First-principles data

formula & symmetry & method & calculated electronic band gap [eV] & expt. \\
\hline
La5SiTe4 & I4/m & r2SCAN+rVV10 & 0.00 & - \\
Nb4V3C6 & R3 & r2SCAN & 0.00 & - \\
Mn$_{2}$AlSi$_{2}$ & No. 12 & HSE06 & 0.00 & - \\
In16RuMo7O48 & Cmmm & r2SCANh & 1.20 & - \\
Ti$_{2}$Ir$_{2}$PtZn & No. 12 & PBEsol & 0.00 & - \\
RbVN$_{2}$ & No. 122 & HSE06 & 1.43 & - \\
SnCaN2 & #33 & HSE06 & 2.53 & SnCaN2 (R-3m): band gap 2.3 eV (UV-vis diffuse reflectance) \\
Cu$_{4}$HfTe$_{4}$ & No. 121 & HSE06 & 2.02 & - \\
CaAg$_{3}$Nb$_{11}$O$_{30}$ & No. 146 & HSE06 & 2.74 & - \\
Lu$_{2}$TiO$_{5}$ & No. 63 & HSE06 & 4.82 & - \\
Sc$_{3}$In$_{3}$Se$_{4}$S$_{2}$ & No. 63 & HSE06 & 0.97 & - \\
La3Cu3Sb4 & I-43d & HSE06 & 0.52 & - \\
MgPtAu$_{4}$Sc$_{2}$O$_{8}$ & No. 12 & G0W0 with spin-orbit coupling & 1.81 & - \\
Sr$_{4}$O$_{3}$F$_{2}$ & No. 166 & HSE06 & 5.39 & - \\
NaLi$_{5}$Ga$_{7}$AlSb$_{2}$Te$_{12}$ & No. 1 & r2SCAN & 1.63 & - \\
Ta2NbO7F & Cm & HSE06 & 3.18 & - \\
YSc$_{7}$C$_{6}$ & No. 146 & HSE06 & 0.99 & - \\
NaCaSbO$_{4}$ & No. 62 & HSE06 & 4.05 & - \\
IrSiP & Pmn21 & HSE06 & 0.48 & - \\
SrAg15CuCd7Ge8Se32 & P1 & HSEsol & 0.89 & - \\
monoclinic double perovskite La$_{2}$MgHfO$_{6}$ & - & HSE06 & 6.19 & - \\
Na$_{5}$In$_{4}$I$_{9}$ & No. 139 & r2SCAN+rVV10 & 2.07 & - \\
CaAs$_{2}$O$_{6}$ & No. 162 & HSE06 & 5.67 & - \\
Sr$_{3}$GeTe & No. 62 & HSE06 & 0.36 & - \\
Ba$_{6}$BiSc(BO$_{3}$)$_{6}$ & No. 148 & HSE06 & 5.26 & - \\
Ti2CCl2 & R-3m & r2SCAN+rVV10 & 0.00 & - \\
Mg$_{7}$Be$_{8}$InS$_{16}$ & No. 3 & r2SCANh & 1.86 & - \\
TlIn$_{2}$F$_{7}$ & No. 44 & HSE06 & 5.06 & - \\
RbSbTe$_{2}$ & No. 166 & HSE06 with spin-orbit coupling & 0.99 & - \\
TlScTe$_{2}$ & No. 166 & HSE06 & 0.53 & - \\
MnSn & No. 194 & r2SCAN & 0.00 & - \\
NiCu$_{17}$Ge$_{2}$ & No. 25 & r2SCAN & 0.00 & - \\